DFT results

compound & symmetry & system & theory & volume per atom [Å^3/atom] & lab value \\
\hline
tetragonal indium(II) telluride & - & - & MACE-MPA-0 (machine-learned potential) & 33.9 & InTe (Fm-3m): volume 29.22 Å³/atom (diffraction) \\
NbMnSi & P-62m & - & MACE-MPA-0 (machine-learned potential) & 14.1 & volume 14.07 Å³/atom (diffraction) \\
GeSi2N4 & P21/m & -1% biaxial strain in the (001) plane & PBEsol & 11.1 & - \\
tetragonal Ni2BaP2 & I4/mmm & - & PBEsol & 17.7 & - \\